Calculated properties

We ran r2SCAN+SOC on a neutral Pd vacancy defect (site 1 of 3) in Ca1 Cu6 Pd6 [C2/m] (26-site supercell, all Δμ = 0 relative to the elemental phases) (remark: doubtful: it includes the strain energy of another functional's geometry) and found that its energy of formation is 1.38 eV.
We ran GAM on Fe1 Mn4 Ni5 [C2/m] and found that its average DOS within approximately ±0.2 eV of the Fermi level is 0.823 states/eV per atom, its spin polarization around the Fermi energy is -64.56 % and its maximum site-projected spin moment is 3.698 μ_B.
We ran PET-OMat-S (machine-learned potential) on a Cu substitutional on Fe in oP10-FeB4 (1 out of 8) and found that its substitution energy E_sub is 3.33 eV.
When In4 Sn1 Te5 [I4/mmm] is calculated with HSE06, the average DOS within approximately ±0.2 eV of the Fermi level is 0.451 states/eV per atom.
When a Hg substitutional on Al (site 2 of 3) in Al3 As3 B5 P5 [P3m1] (1 out of 9) is calculated with r2SCAN+D3(BJ), the substitution energy E_sub is 2.05 eV.
We ran r2SCAN on Rh2 Sn2 Sr1 [Cmme] and found that its lattice parameter a is 6.428 angstrom, its lattice parameter b is 6.437 angstrom and its unit-cell parameter c is 10.71 angstrom.
When the (11-20) facet of ilmenite-type ZnSiO3 [R-3] (4.8 Å thick layer) is calculated with LDA, the ionisation energy is 7.20 eV.
When the (110) facet of Mg3 Ni4 Sc1 [P4/mmm] (6.5 Å thick layer) is calculated with HSE06, the vacuum work function is 3.95 eV.
We ran PET-OMAD-S (machine-learned potential) on Cs2KRbTe2Se4 [Cm] and found that its E_form is -0.84 eV/atom.
When the (100) facet of Ag1 Cl2 Cs1 [P4/nmm] (12.4 Å thick layer) is calculated with mBEEF, the CBM depth below vacuum is 2.64 eV.
We ran PBEsol on the (100) facet of Au1 Ba1 Bi1 Pt1 Sb1 [P21/m] (9.8 Å thick layer) and found that its surface energy γ is 0.63 J/m^2.
We ran PBEsol on Al2 Te6 Zn3 [R3] and found that its E_form is -0.39 eV/atom.
When a neutral F interstitial in Cd5Zn2Se3Te4 [P1] (28-atom cell) is calculated with HSE06, the theoretical largest energy gap near the Fermi level is 1.603 eV and the theoretical E_LUMO − E_HOMO is 0.000 eV.
When an Au substitutional on Mg in trirutile MgBi2O6 (1 out of 4) is calculated with HSE06 (remark: doubtful: the moment doesn't fit the electron count, so bands are partly filled on this k-mesh), the theoretical largest energy gap near the Fermi level is 0.350 eV, the theoretical E_LUMO − E_HOMO is 0.000 eV, the net μ_spin per cell is 1.25 μ_B and the maximum site-projected spin moment is 0.543 μ_B. Experiment gives undoped MgBi2O6 (P42/mnm) a band gap of 1.8 eV (powder, optical band gap).
When the (111) surface of Pt3O4 [Pm-3n] (8.1 Å film) is calculated with HSE03, the theoretical band gap Eg is 0.00 eV.
We ran PBEsol+DMFT on an Al substitutional on B in B1 Co1 La1 N1 [P4/nmm] (1 out of 8) and found that its max. long-lived d moment (PM state) is 0.124 μ_B and its largest equal-time local magnetic moment of any d shell is 1.420 μ_B.
When the (10-10) facet of Mo1 O2 Sc1 [R-3m] (4.4 Å thick layer) is calculated with LDA (remark: doubtful: it includes the strain energy of another functional's geometry), the surface energy γ is 1.44 J/m^2.
We ran r2SCAN on Ga substituting for Sn in AgInSnTe4 [I-4] (1 in 5) and found that its lattice parameter a is 6.274 angstrom, its unit-cell parameter c is 12.30 angstrom, its average distance from the impurity site to the 4 nearest atoms is 2.635 angstrom and its relative change in volume per atom is -1.754 %.
When Ni5Cu7 [P3m1] is calculated with PBEsol (remark: doubtful), the spin polarization around the Fermi energy is -35.62 %.
When Sb3 Se1 Zr5 [P63/mcm] is calculated with r2SCAN, the lattice parameter a is 8.550 angstrom and the unit-cell parameter c is 6.125 angstrom.
We ran PBEsol on Pd1 Pt4 Zr1 [Cmcm] and found that its bulk modulus B0 is 245 GPa.
When the (10-10) surface of MgHfSn2 [R-3m] (4.8 Å film) is calculated with r2SCAN (remark: doubtful), the average DOS within approximately ±0.2 eV of the Fermi level is 0.495 states/eV per atom.
When Ge1 Hf1 Pt1 [Pnma] is calculated with PBEsol, the theoretical band gap Eg is 0.00 eV.
When a Lu substitutional on Sc in Ba3 O9 Sc2 Zr1 [P-3m1] (1 out of 4) is calculated with AM05 (remark: doubtful: it includes the strain energy of another functional's geometry), the substitution energy E_sub is 0.39 eV.
We ran r2SCAN on Mo4As5P [Cm] and found that its density ρ is 7.515 g cm⁻³, its mean nearest-neighbor separation is 2.437 angstrom, its lattice parameter a is 18.27 angstrom, its lattice parameter b is 3.413 angstrom, its unit-cell parameter c is 5.911 angstrom and its conventional unit cell angle β is 108.9 degrees.
When As2 Ni1 Pd1 Y2 [Pmc21] is calculated with MACE-MPA-0 (machine-learned potential), the cell volume per atom is 19.4 A^3/atom.
We ran HSE06 on a neutral Ti-on-Ge antisite in Ge2 Si1 Ti6 [P31m] (calculated in a cell of 54 atoms) and found that its average DOS within approximately ±0.4 eV of the Fermi level is 0.451 states/eV per atom.
When the (11-20) facet of Cs1 Sb1 Sn1 [P63mc] (4.5 Å thick layer) is calculated with PBEsol, the CBM depth below vacuum is 2.09 eV.
We ran HSE12 on CaCu4In [F-43m] and found that its average DOS within approximately ±0.4 eV of the Fermi level is 0.287 states/eV per atom.
We ran AM05 on Nb substituting for Ti in K2TiBr4I2 [C2/m] (1 in 4) and found that its net μ_spin per cell is 0.999 μ_B and its maximum site-projected spin moment is 0.668 μ_B.
When AgHg3BiO6 [R-3c] is calculated with SevenNet-l3i5+D3(BJ) (machine-learned potential), the E_form is -0.47 eV/atom.
When Cu1 O4 S1 [P-42c] is calculated with PBEsol, the magnetic moment per atom is 0.17 μB/atom.